When the neutral point defect V_O (next to 1 Ti) in BaTiO₃ in Pm, No. 6 (vs. pure elements, 30 atoms/cell) is calculated with DFT-PBEsol, the defect formation enthalpy ΔH_f is 5.2 eV.
When a sheet of MoReS4 in C2/m (1 layer) is calculated with r2SCAN+D3(BJ), the electronic DOS in a window of about ±0.2 eV centered on the Fermi energy is 0.536 states/eV per atom.
When YB₆ (111) in Pm3̄m, No. 221 (9.5 Å thick layer) is calculated with DFT-PBE, the surface energy per unit area is 1.3 J m⁻².
We ran Stillinger-Weber (force field) on Zn₅S₂Se₂Te in I4̄m2, No. 119 and found that its frequency of the lowest Γ-point optical mode (negative values denote imaginary frequencies) is 54.18 cm^-1.
When HfZrTi2Si8 in Cm is calculated with DFT-PBEsol, the atomic volume is 15 Å³/atom.
We ran PBE+D3(BJ) on AlSb in F4̄3m, No. 216 and found that its arithmetic mean of the Voigt and Reuss shear moduli is 30.25 GPa, its Young's modulus E in the Hill approximation is 76.90 GPa, its C11 is 83.46 GPa, its C12 is 42.23 GPa, its C44 is 39.12 GPa and its polycrystalline Poisson's ratio ν (Hill average) is 0.271. When it is measured, the shear modulus is 33 GPa (polycrystal, 298 K), the Young's modulus is 79.4 GPa (zincblende, isotropic polycrystal average), the C11 is 87.69 GPa (single crystal, 298 K), the C12 is 44.2 GPa (ZnS type, single crystal, adiabatic), the C44 is 41.55 GPa (sphalerite, 300 K, ultrasonic wave propagation) and the Poisson's ratio is 0.26 (polycrystal, 298 K).
When Cd (001) in I4/mmm, No. 139 (10.1 Å thick layer) is calculated with DFT (r2SCAN), the surface energy per unit area is 0.9 J m⁻². In experiments on Cd (phase not stated), the mean surface energy is 0.675 J/m² (563 to 573 K).
When HfGeO4 in Cmmm is calculated with DFT-PBEsol, the atomic volume is 11 Å³/atom. Measurements on HfGeO4 (I41/a) find a volume of 10.34 Å³/atom (diffraction).